DFT results

When unstrained CoB (Pnma) is measured, the volume is 7.86 Å³/atom (diffraction). CoB (cobalt monoboride) in Pnma, orthorhombic (under biaxial strain of -0.75% in the (100) plane) was studied in PET-MAD-S 1.6 (machine-learned potential), where its volume equals 7.5 Å³ per atom.
Within CHGNet 0.3.0 (machine-learned potential), AuCu₅Co₄Hf₆ in Amm2, orthorhombic (-0.8% strain applied along the [001] axis) is found to have a volume of 15.9 Å³ per atom.
Within r2SCAN meta-GGA, PbGa₅Sr₅ in P6̄m2, hexagonal is found to have a volume of 27.8 Å³ per atom.
Within r2SCAN meta-GGA, Ga₂CuPd in P4/mmm, tetragonal is found to have a volume of 14.0 Å³ per atom.